DFT results

InAl6BN8 [P3m1] | TASK | me*: 0.68 m0
beta-TaNO, +0.75% [001]/[010] shear strain | GGA-PBEsol | calculated energy band gap: 1.87 eV; vs measured: unstrained TaNO (P21/c): band gap = 2.5 eV (approximate value)
VTe (vanadium monotelluride) [Cmcm] | DFT-LDA | calculated energy band gap: 0.00 eV
CO2 [Pa-3], at 2 GPa | PET-OMAD-S+D3(BJ) (machine-learned potential) | V/N: 12.4 Å^3/atom; vs measured: CO2 (Pa-3) at ambient pressure: volume = 14.82 Å³/atom (150 K, diffraction)
NaAgZnSnS4 [I-4] | HSE | V/N: 24.0 Å^3/atom
Ir3Co [Imm2], 120° magnetic spiral | r²SCAN | DOS within ~0.4 eV of EF: 0.964 states/eV per atom | largest local spin magnetic moment μ_spin: 2.144 μB
CsRbH2Cl4 [I422], at 0.5 GPa | GGA-PBEsol | calculated energy band gap: 5.49 eV
C2F4 (TFE) [P2_1/c], at a pressure of 2 GPa | rev-vdW-DF2 | me*: 2.03 m0
MgZn3O4 [Pm], +1.5% uniaxial strain along [001], other dimensions held | GGA-PBEsol (remark: doubtful) | one-third of the trace of the high-frequency dielectric tensor: 4.452 | n∞ (orientational average): 2.110
MoIrSi [P-62m] | TASK | DOS within ~0.2 eV of EF: 0.772 states/eV per atom
KHSe [P2_1/m] | GGA-PBEsol | formation energy per atom: -0.69 eV per atom; vs measured: KHSe (R-3m): formation enthalpy = -35.9 kcal/mol (298 K)
ScRhGaAl4 [P4/mmm] | GGA-PBEsol | DOS within ~0.2 eV of EF: 0.282 states/eV per atom | arithmetic mean of the Voigt and Reuss shear moduli: 67.29 GPa | Young's modulus (Voigt–Reuss–Hill average): 166.9 GPa | C11: 217.6 GPa | C12: 37.74 GPa | C13: 63.02 GPa
LaCoGe [P4/nmm], treated as non-magnetic | OFR2 | calculated energy band gap: 0.00 eV
NbCoSi [R-3m] | HSE | B0: 194 GPa
FeGa2Al6 [P-62m], up-up-down magnetic order | GGA-PBEsol | net spin moment: 0.01 μ_B/atom
Na4Co3IrTe8 [R-3m], lattice parameters set to Ag4Co3IrTe8 values | HSE | calculated direct band gap: 0.988 eV
MgGaF5 [C2/c], under biaxial strain of -3.6% in the (100) plane | MACE-MPA-0 (machine-learned potential) | E_strain: 19.39 meV/atom | half-trace of the in-plane stress tensor (compression negative): -7.689 GPa
C10H6F2AuI4N2 [P-1] | rev-vdW-DF2 (remark: doubtful: the average over energy may be far from the value at the Fermi level itself, and can even change the other way) | DOS within ~0.4 eV of EF: 0.109 states/eV per atom
zinc-blende gallium(III) nitride [F-43m], -0.8% uniaxial deformation along [110] | GGA-PBEsol | me*: 0.16 m0; vs measured: unstrained GaN (zincblende, F-43m): electron mass = 0.15 m_e
Sb2Te3 (antimony(III) telluride) [P-3m1] | M05-2X | calculated energy band gap: 2.41 eV; vs measured: Sb2Te3 (tetradymite, R-3m): band gap = 0.3 eV (298 K)
ReMo3SSe7 [Pm] | r²SCAN+D3(BJ) | V/N: 20.1 Å^3/atom
AgAuGa8 [C222] | MACE-MPA-0 (machine-learned potential) (remark: doubtful: it relaxed to a cell whose proportions differ from the given one's by over 8%) | formation energy per atom: -0.04 eV per atom
Ni2AuAl [F-43m], on the lattice of Ni2AuSn | GGA-PBEsol | DOS within ~0.2 eV of EF: 0.723 states/eV per atom | Fermi velocity averaged over the Fermi surface: 4.676 10⁵ m/s | largest local spin magnetic moment μ_spin: 0.000 μB
cubic triniobium tin | HSE | DOS within ~0.2 eV of EF: 0.901 states/eV per atom
PbSn2CdS4 [P2/m] | r²SCAN | V/N: 24.1 Å^3/atom
CdMg4S2Se3 [I-4m2] | HSE | calculated direct band gap: 3.049 eV
NiAu [Pm-3m], lattice parameters set to PdAu values | BEEF-vdW | calculated energy band gap: 0.00 eV
GeSnO3 [R3m] | HSE | density ρ: 5.831 g cm⁻³ | avg. NN distance rNN: 1.977 Å
VGaF3 [Pm-3m], under biaxial strain of +1% in the (001) plane | HSE | density ρ: 4.077 g cm⁻³ | avg. NN distance rNN: 2.251 Å | minimum first-shell distance around F: 2.064 Å | longest F–X distance (X = first-shell neighbor): 2.094 Å | εzz (z normal to the (001) plane): -0.441 %
PtNi6Cu [P4/mmm] | MACE-MPA-0 (machine-learned potential) | V/N: 11.7 Å^3/atom
SiN2 [Pa-3], +2.4% biaxial strain in the (001) plane | r²SCAN | V/N: 7.6 Å^3/atom
TlInSn2Bi2 [Cm] | PET-OMat-S (machine-learned potential) | formation energy per atom: 0.05 eV per atom